DFT results

Formula & Space group & Method & Remark & Result & expt. \\
\hline
wurtzite AlAs & P63mc & CHGNet 0.3.0 (machine-learned potential) & without LO-TO splitting & top zone-centre optical mode 202 cm^-1 & AlAs (zinc blende, F-43m): highest zone-centre phonon 363 cm⁻¹ (Raman) \\
orthorhombic MoW5N6 & Imm2 & r2SCAN & - & longest Mo bond length in the first coordination shell 2.555 angstrom & - \\